| Formula | Space group | System | Theory | Calculated Eg [eV] | measured |
|---|---|---|---|---|---|
| Ti3O5(OH)2 | C2/m, no. 12 | geometry from r2SCAN plus rVV10 nonlocal correlation | G₀W₀@HSE06 | 5.5 | Ti3O5(OH)2 (layered trititanate, C2/m): band gap = 3.65 eV (nanostructure, UV-vis diffuse reflectance) |
| chalcopyrite AgInS2 | I-42d | on the r2SCAN structure | G₀W₀@PBE | 1.4 | band gap = 1.9 eV (chalcopyrite, 298 K, low-temperature form) |
| Rb2Fe2Br7 | P1, no. 1 | - | HSE | 1.6 | - |
| K2CuGa3Se6 | C2/c | on the r2SCAN+rVV10 structure | G₀W₀@r2SCAN, plus r2SCAN's shift by spin-orbit coupling | 2.7 | - |
| TlCoFe2Cl8 | P-1 | - | HSE | 0.6 | - |
| BaYCr2O8 | C2, no. 5 | - | r2SCAN+U | 0.3 | - |
| ordered FeSe0.5S0.5 | P4mm, no. 99 | - | HSE | 2.0 | - |
| kesterite-type Cu2ZnSnS4 | - | at the r2SCAN geometry | G₀W₀@HSE06 | 1.6 | - |